HSE06 run on ThRh3 (Pm-3m) finished: lattice constant a = 4.085 Å; vs measured: a = 4.139 Å (diffraction)
r2SCANh run on gadolinium cuprate (Gd₂CuO₄) (#139) finished: lattice constant a = 3.878 Å, lattice constant c = 11.839 Å; vs measured: a = 3.892, c = 11.878 Å (295 K, X-ray diffraction)